{"compound": "ordered BaSe0.8Te0.2", "space_group": "I4/m, no. 87", "system": "constrained to the Sr5Se4Te lattice", "method": "DFT (r2SCAN)", "remark": "without LO-TO splitting", "highest-frequency Γ mode without LO–TO splitting [cm^-1]": 178}
{"compound": "HfSnSi2CGe3", "space_group": "Cm", "method": "PET-MAD-S 1.6 (machine-learned potential)", "remark": "without LO-TO splitting", "highest-frequency Γ mode without LO–TO splitting [cm^-1]": 717}
{"compound": "ZrHf2Ru", "space_group": "P4mm, no. 99", "method": "hybrid DFT (HSE06)", "remark": "without LO-TO splitting", "highest-frequency Γ mode without LO–TO splitting [cm^-1]": 206}
{"compound": "WTiN", "space_group": "P2/m, no. 10", "method": "PET-OMAD-S (machine-learned potential)", "remark": "without LO-TO splitting", "highest-frequency Γ mode without LO–TO splitting [cm^-1]": 655}
{"compound": "VCr2", "space_group": "I4/mmm", "method": "DFT-PBEsol", "remark": "without LO-TO splitting", "highest-frequency Γ mode without LO–TO splitting [cm^-1]": 359}
{"compound": "ordered Mo0.75W0.25N", "space_group": "P-6m2, no. 187", "method": "DFT-PBEsol", "remark": "without LO-TO splitting", "highest-frequency Γ mode without LO–TO splitting [cm^-1]": 597}
{"compound": "ordered ZnSe0.8Te0.2", "space_group": "I-4m2, no. 119", "system": "(100) biaxial strain, ε = -1%", "method": "DFT (r2SCAN)", "remark": "without LO-TO splitting", "highest-frequency Γ mode without LO–TO splitting [cm^-1]": 237}
{"compound": "Ca2Nb2O7", "space_group": "Cmc21, no. 36", "method": "SevenNet-0 (machine-learned potential)", "remark": "without LO-TO splitting", "highest-frequency Γ mode without LO–TO splitting [cm^-1]": 869}
{"compound": "Ti2N", "space_group": "P-3m1, no. 164", "system": "strained +3.6% in shear between [11-20] and [1-100]", "method": "GFN1-xTB (tight binding)", "remark": "without LO-TO splitting", "highest-frequency Γ mode without LO–TO splitting [cm^-1]": 365}
{"compound": "ordered Al0.25In0.25Ga0.5As0.75Sb0.25", "space_group": "Amm2, no. 38", "system": "(001) biaxial strain, ε = +1.5%", "method": "DFT (r2SCAN)", "remark": "without LO-TO splitting", "highest-frequency Γ mode without LO–TO splitting [cm^-1]": 316}
{"compound": "CsCN", "space_group": "Pmmn, no. 59", "method": "hybrid DFT (HSE06)", "remark": "without LO-TO splitting", "highest-frequency Γ mode without LO–TO splitting [cm^-1]": 2194}
{"compound": "ordered Sn0.25Ge0.25Si0.5O2", "space_group": "Immm, no. 71", "method": "DFT-PBEsol", "remark": "without LO-TO splitting", "highest-frequency Γ mode without LO–TO splitting [cm^-1]": 877}
{"compound": "SrRuTeO6", "space_group": "P312, no. 149", "system": "-2.4% uniaxial strain parallel to [0001]", "method": "MACE-MPA-0+D3(BJ) (machine-learned potential)", "remark": "without LO-TO splitting", "highest-frequency Γ mode without LO–TO splitting [cm^-1]": 608}
{"compound": "ordered YAs0.75Sb0.25", "space_group": "Cmmm, no. 65", "method": "PET-OMat-S (machine-learned potential)", "remark": "without LO-TO splitting", "highest-frequency Γ mode without LO–TO splitting [cm^-1]": 201}
{"compound": "CoCu2", "space_group": "C2/m, no. 12", "system": "constrained to the IrCu2 lattice", "method": "DFT-PBEsol", "remark": "without LO-TO splitting", "highest-frequency Γ mode without LO–TO splitting [cm^-1]": 231}
{"compound": "ordered Cd0.25Hg0.25Zn0.5Se", "space_group": "Amm2, no. 38", "method": "DFT-PBEsol", "remark": "without LO-TO splitting", "highest-frequency Γ mode without LO–TO splitting [cm^-1]": 203}
{"compound": "ordered In0.25Ga0.5Al0.25As", "space_group": "P-42m, no. 111", "method": "DFT-PBEsol", "remark": "without LO-TO splitting", "highest-frequency Γ mode without LO–TO splitting [cm^-1]": 348}
{"compound": "TaPt5", "space_group": "C2/m, no. 12", "system": "(001) biaxial strain, ε = -1.5%", "method": "DFT (r2SCAN)", "remark": "without LO-TO splitting", "highest-frequency Γ mode without LO–TO splitting [cm^-1]": 185}
{"compound": "KNaTiF6", "space_group": "P312, no. 149", "system": "biaxially strained by +3% in the (10-10) plane, cell otherwise fixed", "method": "DFT (r2SCAN)", "remark": "without LO-TO splitting", "highest-frequency Γ mode without LO–TO splitting [cm^-1]": 587}
{"compound": "Ta2O5", "space_group": "Cmmm", "system": "started as P2/m", "method": "DFT-PBEsol", "remark": "without LO-TO splitting", "highest-frequency Γ mode without LO–TO splitting [cm^-1]": 849}
{"compound": "MgLa2SnO6", "space_group": "R-3, no. 148", "system": "+2.4% uniaxial strain parallel to [0001]", "experimental value": "unstrained MgLa2SnO6 (P21/c): highest zone-centre phonon 668.6 cm⁻¹ (powder, Raman)", "method": "r²SCAN+D3(BJ)-ATM", "remark": "without LO-TO splitting", "highest-frequency Γ mode without LO–TO splitting [cm^-1]": 680}
{"compound": "Hf2TiSe4S2", "space_group": "C2/m", "method": "r²SCAN+D3(BJ)", "remark": "doubtful: differences from other cells or methods may come from unequal k-meshes, smearings or other settings; without LO-TO splitting", "highest-frequency Γ mode without LO–TO splitting [cm^-1]": 323}
{"compound": "BaNiZnH6", "space_group": "P-6m2, no. 187", "method": "DFT (r2SCAN)", "remark": "without LO-TO splitting", "highest-frequency Γ mode without LO–TO splitting [cm^-1]": 1491}
{"compound": "RhCuAl", "space_group": "P-3m1, no. 164", "method": "hybrid DFT (HSE06)", "remark": "without LO-TO splitting", "highest-frequency Γ mode without LO–TO splitting [cm^-1]": 304}
{"compound": "MnP-type NiGe", "method": "DFT-PBEsol", "remark": "without LO-TO splitting", "highest-frequency Γ mode without LO–TO splitting [cm^-1]": 280}
{"compound": "Mg2Zr2Ag", "space_group": "I4/mmm", "method": "DFT (r2SCAN)", "remark": "without LO-TO splitting", "highest-frequency Γ mode without LO–TO splitting [cm^-1]": 226}
{"compound": "AgLa2Y", "space_group": "I-4m2, no. 119", "method": "DFT (r2SCAN)", "remark": "without LO-TO splitting", "highest-frequency Γ mode without LO–TO splitting [cm^-1]": 114}
{"compound": "CsHHfF6", "space_group": "P1, no. 1", "method": "HSE12", "remark": "without LO-TO splitting", "highest-frequency Γ mode without LO–TO splitting [cm^-1]": 1733}
{"compound": "In3BN2P2", "space_group": "P-4m2, no. 115", "method": "DFT (r2SCAN)", "remark": "without LO-TO splitting", "highest-frequency Γ mode without LO–TO splitting [cm^-1]": 646}
{"compound": "Ag5In", "space_group": "P4/mmm, no. 123", "method": "hybrid DFT (HSE06)", "remark": "without LO-TO splitting", "highest-frequency Γ mode without LO–TO splitting [cm^-1]": 145}
{"compound": "ordered MgS0.2Se0.8", "space_group": "Immm, no. 71", "method": "DFT (r2SCAN)", "remark": "without LO-TO splitting", "highest-frequency Γ mode without LO–TO splitting [cm^-1]": 319}
{"compound": "ThTeF2", "space_group": "Pmmn, no. 59", "system": "-2.4% strain along [001], no Poisson relaxation", "method": "hybrid DFT (HSE06)", "remark": "without LO-TO splitting", "highest-frequency Γ mode without LO–TO splitting [cm^-1]": 391}